First-principles data

Crystal & Space group & Case & measured & Method & Remark & Result \\
\hline
NbO(AsO4) & P4/n & - & - & r2SCAN & without LO-TO splitting & ω_max(Γ) 980 cm⁻¹ \\
Ti2Ni3Si & P63/mmc & - & - & r²SCAN, from the Fermi surface & - & mean plasma frequency 3.25 eV \\
rock-salt tantalum carbide & Fm-3m & - & electron–phonon coupling constant = 0.65 (rock salt, powder, by McMillan's formula, specific heat and Tc with McMillan formula) & linear response in r²SCAN & - & λep (r2SCAN) 0.95 \\
ScAl3N4 & Pmn21 & wavelength: 670, thickness: 2500, diameter: 30, bias: 5, gap: HSE06, bands: semilocal & - & HSE06, without spin-orbit coupling & - & computed absorber energy bandgap (Eg) in the photodiode 5.05 eV \\
Sc2Os12P7 & P-6 & - & - & r2SCAN & - & superconducting gap variation over the Fermi surface (r2SCAN) 23 %; ξ_clean (r²SCAN) 155 nm; London magnetic penetration depth of the defect-free crystal from r2SCAN 115 nm; r2SCAN-calculated λ × mean-squared phonon energy 336 meV²; logarithmic average phonon frequency ω_log 19.3 meV \\
lithium metaarsenate & C2/c & - & - & r2SCAN & - & LTC in the direction of easiest heat flow at 300 K from the phonon Boltzmann equation at the r2SCAN level 2.99 W m⁻¹ K⁻¹ \\
Zn5In2S8 & I-4m2 & - & Zn5In2S8 (P3m1): band gap = 2.88 eV (powder, diffuse reflectance) & DD-r²SCANH with spin-orbit coupling & - & computed VBM–CBM gap 3.13 eV \\
BiNi2BP2O10 & P21/m & - & - & r²SCAN+U & without scattering by spins & lattice thermal conductivity along the a axis at 300 K from the Boltzmann transport equation with r2SCAN+U 3.53 W m⁻¹ K⁻¹; lattice thermal conductivity along the b axis at 300 K (BTE, r2SCAN+U) 2.38 W m⁻¹ K⁻¹; κL along c at 300 K (r2SCAN+U, phonon BTE) 3.43 W m⁻¹ K⁻¹; maximum directional κL at 300 K from the r2SCAN+U phonon Boltzmann transport equation 3.65 W m⁻¹ K⁻¹; average lattice thermal conductivity of the isotopically pure crystal at 300 K (BTE, r2SCAN+U) 3.15 W m⁻¹ K⁻¹ \\
SrZnOTe & P63mc & - & - & r2SCAN & - & maximum over directions of the r2SCAN lattice thermal conductivity (LTC) at 300 K 5.89 W m⁻¹ K⁻¹ \\
InSbSe & Pnma & temperature: 600, bands: hse06, carriers: holes, doping: 19 & - & derived from AMSET without the carriers' screening of phonons (r²SCAN's bands fitted to HSE06's, with spin-orbit coupling), and from the phonons' Boltzmann equation (r²SCAN+rVV10) & - & peak p-type ZT at 600 K with the lattice thermal conductivity scaled from 300 K 0.288 \\
Nb3Au2 & I4/mmm & - & - & r²SCAN with the coupling to phonons & - & electronic heat capacity coefficient γel (r2SCAN functional) 11.69 mJ/(mol K²) \\
Ta8Os(11-23) slab & R-3 & - & - & r²SCAN+rVV10 & - & workfunction 4.87 eV \\